DFT results

crystal & symmetry & theory & average volume per atom [A^3/atom] & experimental value \\
\hline
W3Al & Immm & EAM (force field) & 16.5 & - \\
NbTiB$_{2}$ & Amm2, No. 38 & MACE-MPA-0 (machine-learned potential) & 11.1 & - \\
In2Ga4PAs5 & Pm & DFT (LDA) & 23.5 & - \\
CuNiCoMo & I-4m2, No. 119 & PET-OMAD-S (machine-learned potential) & 11.6 & - \\
PbCdPt & P4/nmm, No. 129 & DFT-PBE & 24.3 & - \\
Ba3In2O6 & I4/mmm & DFT-PBEsol & 17.1 & volume 17.29 Å³/atom (diffraction) \\
Al$_{2}$Ga$_{2}$PBi$_{2}$Sb & C2, No. 5 & DFT-PBEsol & 27.7 & - \\
Nb6BiSb & Pm-3 & DFT-PBE & 19.0 & - \\
AlInPSb & P3m1, No. 156 & PET-MAD-S 1.6 (machine-learned potential) & 27.2 & - \\
InAl$_{3}$GaSb$_{5}$ & Cm, No. 8 & DFT-PBEsol & 30.2 & - \\
WHf$_{3}$C$_{4}$ & P4/mmm, No. 123 & DFT-r2SCAN & 11.8 & - \\
Ta2NbC3 & I4/mmm & DFT-PBE & 11.2 & - \\
ZnPb$_{5}$Te$_{6}$ & C2/m, No. 12 & MACE-MPA-0 (machine-learned potential) & 33.4 & - \\
InAg$_{3}$ & P-6m2, No. 187 & PET-MAD-S 1.6 (machine-learned potential) & 18.9 & InAg3 (Pm-3m): volume 17.79 Å³/atom (diffraction) \\
InGaP2N4O2 & P1 & SevenNet-l3i5 (machine-learned potential) & 12.8 & - \\
vacancy-ordered double perovskite PtRb$_{2}$Cl$_{6}$ & - & MACE-MPA-0 (machine-learned potential) & 30.9 & volume 26.81 Å³/atom (diffraction) \\
Se3S5 & I4/mmm & DFT-PBE & 19.3 & - \\
HfZrGeTiO$_{8}$ & P2, No. 3 & MACE-MPA-0 (machine-learned potential) & 12.9 & - \\
InAlO$_{3}$ & R3c, No. 161 & PET-OMat-S (machine-learned potential) & 10.5 & - \\
orthorhombic ScLaO$_{3}$ & Pnma, No. 62 & DFT-PBEsol & 13.1 & volume 13.31 Å³/atom (diffraction) \\
TiSiC$_{2}$ & P3m1, No. 156 & DFT-PBEsol & 11.5 & - \\
Pt$_{3}$Si$_{2}$ & Cmcm, No. 63 & DFT-PBE & 15.3 & - \\
MoNb & Pm-3m, No. 221 & DFT-PBE & 16.8 & - \\
Be4Se3S & P-43m & BLYP & 17.2 & - \\
Ti$_{2}$GeO$_{6}$ & C222, No. 21 & vdW-DF-cx & 18.7 & - \\
ScLiS$_{2}$ & R-3m, No. 166 & DFT-PBE & 18.0 & - \\
rhombohedral Sb & - & PBE+D3(BJ) & 30.3 & volume 29.96 Å³/atom (4 K, diffraction) \\
GaIn$_{3}$PAs$_{3}$ & Pm, No. 6 & DFT-PBE & 27.8 & - \\
Cu$_{2}$SrSb$_{2}$ & P4/nmm, No. 129 & MACE-MPA-0 (machine-learned potential) & 23.0 & - \\
Se$_{3}$S & Im-3m, No. 229 & DFT-PBEsol & 20.4 & - \\
Sn$_{2}$Ga$_{2}$Ni$_{3}$ & C2/m, No. 12 & PET-OMat-S (machine-learned potential) & 16.6 & - \\
alpha-Rh$_{2}$O$_{3}$ & - & r²SCAN+D3(BJ) & 10.5 & - \\